crystal  space group  case  method  remark  result  lab value
SiCO4  I-4  (101) surface  r²SCAN+rVV10  -  surface energy γ 1.1 J/m^2  -
Be5CO5  Pmn21  (100) surface  DFT-r2SCAN  -  surface energy γ 2.1 J/m^2  -
Ga2CoCu5S8  #119  -  DFT-r2SCAN  -  formation energy from the elements -0.5 eV atom⁻¹  -
TiNb3O6  R-3  (10-11) surface  DFT-r2SCAN  -  valence band maximum below the vacuum level 4.6 eV  -
Ga4NiCu9Li2S16  #111  -  DFT-r2SCAN  -  formation energy from the elements -0.6 eV atom⁻¹  -
AuMg2LiAs2  #122  -  DFT-HSE06  -  calculated band gap 0.8 eV  -
In2Zn2Pd5(11-20) surface  #164  -  DFT-r2SCAN  -  WF 4.6 eV  -
Sc2TcNi  Fm-3m  spin-orbit: if heavy  phonons alone in r²SCAN, at 300 K  -  phonon-limited electrical resistivity at 300 K (r2SCAN, including any spin-orbit correction) 8.38 uOhm cm; r2SCAN electron mean free path at 300 K, including any spin-orbit correction 11.7 nm  -
Cu4SrAs3  #123  -  DFT-r2SCAN  -  net magnetization 0.0 μB per atom  -
AlCe  #221  -  DFT-r2SCAN  -  K0 56 GPa  -
TcV  #221  -  DFT-r2SCAN  -  modulus of rigidity 137 GPa; elastic modulus (E) 352 GPa  -
ordered AgIn0.5Ga0.5Te2  #82  -  DFT-HSE06  -  calculated smallest direct gap 1.08 eV  AgIn0.5Ga0.5Te2 (alloy, I-42d): band gap = 1.12 eV (film, 295 K, optical absorption edge)
In3Tl3Se2S4  #12  -  r²SCAN, of the electrons alone, at long wavelengths  -  Δn 0.402; refractive index n 3.079  -
HgAu2  #71  -  r²SCAN+rVV10  -  V/N 18 Å³/atom  -
ordered GeTe0.75S0.25  #12  -  r²SCAN+rVV10  -  formation energy from the elements -0.1 eV atom⁻¹  -
Al4ZnON4  #160  -  DFT-r2SCAN  -  K0 198 GPa  -
IrAgS2  #160  -  DFT-HSE06  -  ε∞ 9.86; frequency of the softest optical mode at the Brillouin-zone center -12 1/cm; highest phonon frequency at Γ with the non-analytical term correction 401 1/cm  -
Ni3MgO4  #123  -  DFT-HSE06  without scattering by spins  κL along a at 300 K (HSE06, BTE) 36.37 W/(m·K); b-axis lattice thermal conductivity at 300 K (HSE06, phonon BTE) 36.37 W/(m·K); c-axis lattice thermal conductivity at 300 K from the Boltzmann transport equation with HSE06 28.94 W/(m·K); orientation-averaged phonon thermal conductivity at 300 K excluding phonon-isotope scattering (BTE with the HSE06 hybrid functional) 34.89 W/(m·K); BTE-calculated κ_latt in the direction of easiest heat flow at 300 K (DFT-HSE06) 36.37 W/(m·K)  -
AlZnBS4  #82  -  DFT-r2SCAN  -  lattice thermal conductivity along the a axis at 300 K from the Boltzmann transport equation with r2SCAN 13.29 W/(m·K); κph(300 K) parallel to b from the Peierls–Boltzmann equation at the r²SCAN level 13.29 W/(m·K); lattice contribution to the c-axis thermal conductivity at 300 K from Boltzmann transport theory at the r2SCAN level 16.36 W/(m·K); MFP below which phonons contribute 50% of κ_lat at 300 K (r²SCAN, BTE) 200.3 nm; lattice contribution to the thermal conductivity at 300 K (directional average, single isotope per element, r2SCAN + BTE) 14.67 W/(m·K); four-phonon contribution to the total scattering rate of heat-carrying phonons at 300 K (BTE, r2SCAN) 5.1 %  -
W2N3  P63/mmc  -  r²SCAN+rVV10  -  net magnetization 0.0 μB per atom  -
Co2Mg  #194  -  DFT-r2SCAN  -  largest atomic magnetic moment 1.85 Bohr magnetons; magnetization 0.94 T; magnitude of the spin polarisation of the Fermi-level density of states 50 %; lowest energy among non-FM spin configurations, referenced to FM 98 meV per magnetic atom  -
In2NiCa  #63  -  r²SCAN, for the best-conducting or the mean polarisation  above a zero of ε1 at 1.98 eV that is too damped to count  first plasmon energy Ep (best-conducting or mean polarisation) 11.94 eV  -
Ti2NiO5  #15  -  DFT-HSE06  -  calculated smallest direct gap 3.75 eV  -
Li2ZnTe2  Fdd2  -  DFT-r2SCAN  -  electronic contribution to the dielectric constant from r2SCAN 6.18  -